According to hybrid DFT (HSE06), the rhombohedral PtMgBa3O6(10-11) surface (space group R-3c) (terminated by O over BaMg, from the bulk band edges) has a VBM depth below vacuum of 4.49 eV. According to hybrid DFT (HSE06), the orthorhombic Cu2SrBaO4(100) surface (space group Amm2) (terminated by SrCuO2 over BaCuO2, from the bulk band edges) has a VBM depth below vacuum of 4.73 eV. According to hybrid DFT (HSE06), the hexagonal caesium magnesium bromide(11-20) surface (space group P63/mmc) (terminated by Br over CsMgBr, from the bulk band edges) has a VBM depth below vacuum of 7.39 eV. According to DFT (r2SCAN), the triclinic ZrCaGeO5(100) surface (space group P-1) (terminated by GeO over O, from the bulk band edges) has a VBM depth below vacuum of 8.92 eV. At the DFT (r2SCAN) level, the (001) surface of tetragonal SrSnO3 (space group I4/mcm) (ending in SrO over SnO2, from the bulk band edges) shows a VBM depth below vacuum of 4.44 eV. In the lab, SrSnO3 (Pnma) shows an ionisation energy of 7.923 eV (film, 11 nm, in situ UPS). According to hybrid DFT (HSE06), the orthorhombic AlMnYO5(100) surface (space group Pbam) (terminated by 2 O over Y, from the bulk band edges) has a VBM depth below vacuum of 7.02 eV. At the hybrid DFT (HSE06) level, the orthorhombic strontium thioaluminate(011) surface (space group Fddd) (terminated by S over 2 S and S, from the bulk band edges) shows a VBM depth below vacuum of 7.46 eV. According to hybrid DFT (HSE06), the tetragonal ZnBeSi2P4(001) surface (space group I-4) (terminated by a half-occupied layer of ZnSi over 2 P, from the bulk band edges) has a VBM depth below vacuum of 5.12 eV. At the r²SCAN+rVV10 level, the monoclinic CuBiCaSe3(001) surface (space group P21/m) (terminated by Se over BiSe, from the bulk band edges) shows a VBM depth below vacuum of 4.91 eV. At the DFT (r2SCAN) level, the tetragonal Si2BP(001) surface (space group I-42d) (terminated by BP over 2 Si, from the bulk band edges) shows a VBM depth below vacuum of 5.24 eV. According to DFT (r2SCAN), the monoclinic calcium aluminum silicon nitride(100) surface (space group P21) (terminated by AlN over Ca, from the bulk band edges) has a VBM depth below vacuum of 3.86 eV. According to DFT (r2SCAN), the (001) surface of Ruddlesden-Popper SrLa2Al2O7 (space group I4/mmm) (ending in O over La, from the bulk band edges) has a VBM depth below vacuum of 4.25 eV. At the hybrid DFT (HSE06) level, the NaCl-type calcium monoselenide(110) surface (terminated by a half-occupied layer of CaSe over CaSe, from the bulk band edges) shows a VBM depth below vacuum of 5.25 eV. At the r²SCAN+rVV10 level, the monoclinic InAgTeS(11-1) surface (space group Cc) (terminated by Ag over S, from the bulk band edges) shows a VBM depth below vacuum of 5.66 eV. According to DFT (r2SCAN), the orthorhombic CrSmS3(101) surface (space group Pnma) (terminated by S over Sm, from the bulk band edges) (remark: 4f levels left out) has a VBM depth below vacuum of 5.77 eV. At the hybrid DFT (HSE06) level, the tetragonal ZrAlSbO6(100) surface (space group P42nm) (terminated by 3 O over AlZrSb, from the bulk band edges) shows a VBM depth below vacuum of 8.98 eV. According to DFT (r2SCAN), the cubic calcium metatantalate(100) surface (terminated by a half-occupied layer of CaO2 over O, from the bulk band edges) has a VBM depth below vacuum of 7.16 eV. According to DFT (r2SCAN), the (01-12) surface of CaCu2F9 (space group P321) (ending in CuF2 over F, from the bulk band edges) (remark: The electron affinity lies outside the usual range, so it may be wrong) has a VBM depth below vacuum of 9.29 eV. According to hybrid DFT (HSE06), the orthorhombic WSc3O7(001) surface (space group C2221) (terminated by 2 O over ScW, from the bulk band edges) has a VBM depth below vacuum of 5.03 eV. According to hybrid DFT (HSE06), the low clinoenstatite magnesium metasilicate(110) surface (terminated by 2 O over 2 Mg, from the bulk band edges) has a VBM depth below vacuum of 8.75 eV. According to r²SCAN+U, the (100) surface of NiNb2O6 (space group Pbcn) (ending in half a plane of Ni over O, from the bulk band edges) has a VBM depth below vacuum of 5.95 eV. According to hybrid DFT (HSE06), the CuPt-ordered GaInP2(11-20) surface (terminated by GaInP2 over GaInP2, from the bulk band edges) has a VBM depth below vacuum of 5.49 eV. At the r²SCAN+U level, the monoclinic Ti2Si2O7(001) surface (space group C2/m) (terminated by O over Si, from the bulk band edges) shows a VBM depth below vacuum of 9.70 eV. According to hybrid DFT (HSE06), the monoclinic TeOF2(001) surface (space group P21) (terminated by F over Te, from the bulk band edges) has a VBM depth below vacuum of 8.67 eV.